{"formula": "trigonal MnSnF₆", "sg": "P312", "xc": "r²SCAN+U", "maximum sphere-projected spin moment [μ_B]": 4.28}
{"formula": "tetragonal MgMn₂Au₄Al", "sg": "P4/mmm", "xc": "r²SCAN", "maximum sphere-projected spin moment [μ_B]": 4.19}
{"formula": "orthorhombic Co₄InAs₃", "sg": "Imm2", "xc": "r²SCAN", "maximum sphere-projected spin moment [μ_B]": 0.66, "stabilization energy of the best altermagnetic state over the best competing magnetic state [meV per magnetic atom]": -19}
{"formula": "orthorhombic Zr₆Fe₂Cu", "sg": "Immm", "xc": "r²SCAN", "maximum sphere-projected spin moment [μ_B]": 0.89}
{"formula": "monoclinic Y₂ScIn", "sg": "P2₁/m", "xc": "r²SCAN", "maximum sphere-projected spin moment [μ_B]": 0.24}
{"formula": "tetragonal MnPd₁₄In", "sg": "P4/mmm", "xc": "r²SCAN", "maximum sphere-projected spin moment [μ_B]": 4.24}
{"formula": "YMn2GaC", "sg": "Cmcm", "xc": "r²SCAN", "maximum sphere-projected spin moment [μ_B]": 2.55, "stabilization energy of the best altermagnetic state over the best competing magnetic state [meV per magnetic atom]": -127}
{"formula": "tetragonal ZrAu₂", "sg": "I4/mmm", "xc": "r²SCAN", "maximum sphere-projected spin moment [μ_B]": 0.22}
{"formula": "triclinic FeOF₃", "sg": "P1̄", "xc": "r²SCAN+U+rVV10", "maximum sphere-projected spin moment [μ_B]": 4.07}
{"formula": "monoclinic CsPaTe₂Cl", "sg": "P2₁/m", "xc": "r²SCAN+rVV10", "maximum sphere-projected spin moment [μ_B]": 0.96}
{"formula": "orthorhombic Ti₂Si", "sg": "Pnma", "xc": "r²SCAN", "maximum sphere-projected spin moment [μ_B]": 0.60, "stabilization energy of the best altermagnetic state over the best competing magnetic state [meV per magnetic atom]": -8.3}
{"formula": "B2 YIr", "sg": "Pm3̄m", "xc": "r²SCAN", "maximum sphere-projected spin moment [μ_B]": 0.22}
{"formula": "Co2FeSe4", "sg": "C2/m", "xc": "r²SCAN", "maximum sphere-projected spin moment [μ_B]": 3.15}
{"formula": "tetragonal Ti₄Pd₅Zn", "sg": "P4/mmm", "xc": "r²SCAN", "maximum sphere-projected spin moment [μ_B]": 0.65}
{"formula": "monoclinic CsAgBiCl₆", "sg": "C2", "xc": "r²SCAN+rVV10", "maximum sphere-projected spin moment [μ_B]": 0.40}
{"formula": "orthorhombic V₅O₄(BO₃)₂", "sg": "P2₁2₁2", "xc": "r²SCAN+U", "maximum sphere-projected spin moment [μ_B]": 2.15, "stabilization energy of the best altermagnetic state over the best competing magnetic state [meV per magnetic atom]": -12}
{"formula": "triclinic CrTiF₆", "sg": "P1̄", "xc": "r²SCAN+U", "maximum sphere-projected spin moment [μ_B]": 2.43}
{"formula": "tetragonal Mg₆MnFeO₈", "sg": "P4/mmm", "xc": "r²SCAN+U", "maximum sphere-projected spin moment [μ_B]": 4.15}
{"formula": "monoclinic Na₂PbNpS₄", "sg": "P2/m", "xc": "r²SCAN", "maximum sphere-projected spin moment [μ_B]": 2.96}
{"formula": "Ba3FeTc2O9", "sg": "P-3m1", "xc": "r²SCAN+U", "maximum sphere-projected spin moment [μ_B]": 3.95}
{"formula": "orthorhombic V₂Fe₃Al", "sg": "Cmmm", "xc": "r²SCAN", "maximum sphere-projected spin moment [μ_B]": 1.80}
{"formula": "tetragonal Cr₂NiPt₉", "sg": "P4/mmm", "xc": "r²SCAN", "maximum sphere-projected spin moment [μ_B]": 3.19}
{"formula": "hexagonal KPuO₂(CO₃)", "sg": "P6₃/mmc", "xc": "r²SCAN+U", "maximum sphere-projected spin moment [μ_B]": 2.43}
{"formula": "monoclinic BaSrCrO₄", "sg": "P2₁/m", "xc": "r²SCAN+U", "maximum sphere-projected spin moment [μ_B]": 1.47}
{"formula": "layered lithium chromite", "sg": "R3̄m", "xc": "r²SCAN+U", "maximum sphere-projected spin moment [μ_B]": 2.41, "experimental value": "ordered moment 2.68 μB (for Cr, give or take 0.13)"}
{"formula": "tetragonal LaMnFeSi₂", "sg": "I4̄m2", "xc": "r²SCAN", "maximum sphere-projected spin moment [μ_B]": 3.31}
{"formula": "L12 CrPd₃", "xc": "r²SCAN", "maximum sphere-projected spin moment [μ_B]": 3.43}
{"formula": "FePd9Au2", "sg": "P4/mmm", "xc": "r²SCAN", "maximum sphere-projected spin moment [μ_B]": 3.59}
{"formula": "trigonal CaRuF₆", "sg": "P312", "xc": "r²SCAN", "maximum sphere-projected spin moment [μ_B]": 1.19}
{"formula": "CeIn3", "sg": "Pm-3m", "xc": "r²SCAN", "maximum sphere-projected spin moment [μ_B]": 0.96, "experimental value": "ordered moment 0.65 μB (AuCu3 type, for Ce)"}
{"formula": "monoclinic Ca₃ZnPu₂N₆", "sg": "C2/m", "xc": "r²SCAN", "maximum sphere-projected spin moment [μ_B]": 2.62}
{"formula": "Cu3Fe4CmO12", "sg": "Im-3", "xc": "r²SCAN+U", "maximum sphere-projected spin moment [μ_B]": 6.59}